1. Ga2Au2Ba (I4/mmm, tetragonal), uniaxial [001] strain of +2.25%, laterally clamped: LDA density of states within about 0.2 eV of the Fermi level 0.571 states/eV per atom, energy relative to the unstrained cell 3.214 meV/atom, uniaxial stress, positive in tension 2.028 GPa
2. Ba2NaKBr6 (R3, rhombohedral), under biaxial strain of +0.75% in the (0001) plane: G0W0+BSE refractive index at 589 nm with excitons 1.740
3. PdScGe (P-62m, hexagonal), lattice parameters set to TiPdGe values: MS-PBEl calculated band gap 0.00 eV; vs observed: unstrained PdScGe (P-62m): band gap = 0 eV (a metal, no gap)
4. antifluorite sodium monoxide: r²SCAN mean lattice thermal conductivity at 300 K 11.10 W/(m K), mean lattice thermal conductivity at 300 K with a single isotope of each element 11.10 W/(m K)
5. Sc3Ir2Ag (Cmmm): r2SCAN+rVV10 volume 17.3 Å³/atom
6. InTi2NbB (P4/mmm, tetragonal): r²SCAN density of states within about 0.2 eV of the Fermi level 0.690 states/eV per atom, Drude plasma energy (mean over directions) 2.934 eV, Drude plasma energy (in the basal plane) 2.754 eV, Drude plasma energy (along c) 3.264 eV, resistivity times mean free path, ρλ (mean over directions) 15.65 10⁻¹⁶ Ω m², resistivity times mean free path, ρλ (in the basal plane) 18.21 10⁻¹⁶ Ω m²
7. β-cristobalite-type germanium(IV) oxide (I-42d, tetragonal): r²SCAN density 3.604 g/cm³, mean distance to the nearest neighbour 1.748 Å, lattice constant a 5.059 Å, lattice constant c 7.534 Å, mean distance from Ge to its 4 nearest neighbours 1.748 Å; vs observed: GeO2 (rutile structure, P42/mnm): density = 6.279 g/cm³ (298 K)
8. Sn2Sc6C (Fm-3m, cubic), lattice parameters set to Sc6Sn2O values: HSEsol density of states within about 0.2 eV of the Fermi level 0.802 states/eV per atom
9. MoWSe6 (C2/m): GFN1-xTB (tight binding) shear modulus (Hill average) 46.54 GPa, Young's modulus (Hill average) 119.2 GPa, highest zone-centre vibration of the computed cell 265.8 cm⁻¹, energy of mixing from WSe3 and MoSe3 in the Im-3 structure -8.412 meV/atom, Poisson's ratio (Hill average) 0.280, longitudinal speed of sound in a polycrystal 4.507 km/s
10. Ti4CN2O (P2/m): r²SCAN volume 9.7 Å³/atom
11. CuAuCs4As2 (C2/m, monoclinic), under 4 GPa pressure: r²SCAN calculated band gap 0.87 eV
12. Sr3La4O9 (R32), on the lattice of Ba3La4O9: MN12-L calculated smallest direct gap 2.672 eV
13. GaBa3O (Pm-3m, cubic): optB88-vdW density of states within about 0.2 eV of the Fermi level 0.956 states/eV per atom
14. Al2GaInN3P (Pm, monoclinic): LDA calculated band gap 0.00 eV
15. IrBa2O4 (I4/mmm, tetragonal), uniaxial [110] strain of -1.5%: MACE-MPA-0 (machine-learned potential) energy relative to the unstrained cell 1.475 meV/atom, uniaxial stress, positive in tension -1.991 GPa
16. Pt4GeSi (P4/mmm): MACE-MPA-0 (machine-learned potential) bulk modulus 167 GPa